Simulation summary

OFR2 predicts that the barium calcium scandium oxide BaCaSc4O8 (F-43m, No. 216) has a harmonic mean of the directional hole effective masses of 1.871 m0.
r2SCAN predicts that the niobium arsenide NbAs (I4_1md, No. 109) (strained +2.25% in shear between [100] and [001]) has a strain energy per atom of 2.211 meV atom⁻¹ and a stress in shear of 1.860 GPa.
HSE06 predicts that Ba4YAsO8 (Cmmm, No. 65) has a theoretical band gap of 4.76 eV.
r2SCAN+rVV10 predicts that Hf4ZrSe8Te2 (P3m1, No. 156) (under an applied pressure of 4 GPa) has a cell volume per atom of 24.0 Å³ per atom.
PBEsol predicts that the strontium manganese zinc arsenide SrMnZnAs (P4/nmm, No. 129) (at the lattice parameters of SrMnZnP) has a mean nearest-neighbour distance of 2.589 Å and an avg. NN distance at the As site (4 neighbors) of 2.366 Å.
PBEsol gives the calcium tin sulfide CaSn2S3 (P-3m1, No. 164) a cell volume per atom of 23.6 Å³ per atom.
r2SCAN gives the magnesium tantalum oxide Mg3TaO4 (Cmmm, No. 65) (at the lattice parameters of Mg3VO4) a DOS near EF (about ±0.4 eV) of 0.291 states/eV per atom, a modulus of rigidity (Hill average) of 111.2 GPa, a polycrystalline Young's modulus (Hill) of 285.4 GPa, a νH of 0.282, a polycrystalline P-wave velocity of 7.241 km s⁻¹ and a vt (polycrystal) of 3.987 km s⁻¹.
GW (G0W0 from r2SCAN) gives the cesium rubidium mercury telluride CsRbHgTe (P4_222, No. 93) a theoretical band gap of 2.91 eV.
HSE06 predicts that BSiAsN4 (R3, No. 146) (at the lattice parameters of BSiPN4) has a theoretical band gap of 5.94 eV.
PET-MAD-S 1.6 (machine-learned potential) gives AuGaSTe (Cc, No. 9) a bulk modulus K of 24 GPa.
HSE06 gives the strontium palladium oxide SrPdO3 (P6_3/mmc, No. 194) a crystal density of 5.936 g cm⁻³, a mean nearest-neighbour distance of 2.136 Å, a lattice constant a of 5.464 Å, a c-axis length of 5.237 Å and an avg. NN distance at the Pd site (6 neighbors) of 1.987 Å.
r2SCAN predicts that TaNb2MoCo8 (P3m1) (at 5 GPa) (remark: doubtful) has a cell volume per atom of 12.5 Å³ per atom.
PBEsol gives Sb4Te3 (R-3m, No. 166) a cell volume per atom of 31.0 Å³ per atom.
PBEsol gives the Cr-Rh-Pt-Pd compound CrRhPtPd (P4mm, No. 99) a cell volume per atom of 13.7 Å³ per atom.
vdW-DF3-opt1 gives AgCuZnSnSe4 (P1) (remark: doubtful: it includes the strain energy of another functional's geometry) an enthalpy of formation of -0.32 eV/atom.
BLYP gives the hafnium manganese rhodium germanide HfMnRhGe (F-43m, No. 216) a νH of 0.352, a polycrystalline P-wave velocity of 4.645 km s⁻¹, a vt (polycrystal) of 2.219 km s⁻¹ and a Debye temperature from elastic constants of 297.8 K.
PBEsol+SOC predicts that the americium bromide AmBr3 (P6_3/m, No. 176) has a magnetic moment per atom of 1.41 μ_B/atom.
r2SCAN predicts that Ba6SiGeO2 (I-42m, No. 121) (+1.5% axial strain in the [110] direction) has a strain energy per atom of 1.099 meV atom⁻¹ and a σ (uniaxial, tension positive) of 0.855 GPa.
HSE12s predicts that anti-ThCr2Si2-type Gd2BiO2 ((001)-plane biaxial strain: +2%, cell clamped out of plane) has a DOS near EF (about ±0.2 eV) of 0.114 states/eV per atom, an electron spin polarization in an energy window around EF of -1.82 %, a largest atomic spin magnetic moment of 6.962 Bohr magnetons, a strain energy per atom of 10.40 meV atom⁻¹ and a mean in-plane stress σ∥ (positive = tensile) of 3.788 GPa.
PBEsol predicts that the W-Co-Ni compound W3CoNi4 (P4/mmm, No. 123) has a theoretical band gap of 0.00 eV.
r2SCAN50 gives the manganese zinc fluoride MnZnF4 (P-1, No. 2) (remark: not the ground state) a largest atomic spin magnetic moment of 4.497 Bohr magnetons.
HSE06 predicts that zinc-blende BeSe (F-43m, No. 216) ((111)-plane biaxial strain: -3%, cell clamped out of plane) has a mean nearest-neighbour distance of 2.176 Å, a min. Be–1NN distance of 2.176 Å and a largest Be–ligand distance in the first coordination shell of 2.204 Å.
r2SCAN+rVV10 predicts that the manganese sulfide MnS2 (P6_3mc, No. 186) ((0001) biaxial strain, ε = -1.2%) has a cell volume per atom of 18.1 Å³ per atom. In experiments on unstrained MnS2 (Pa-3), the volume is 18.76 Å³/atom (diffraction).
rVV10 predicts that the iron niobium fluoride FeNbF6 (Fm-3m, No. 225) has a cell volume per atom of 16.6 Å³ per atom. As measured, FeNbF6 (R-3) has a volume of 14.85 Å³/atom (diffraction).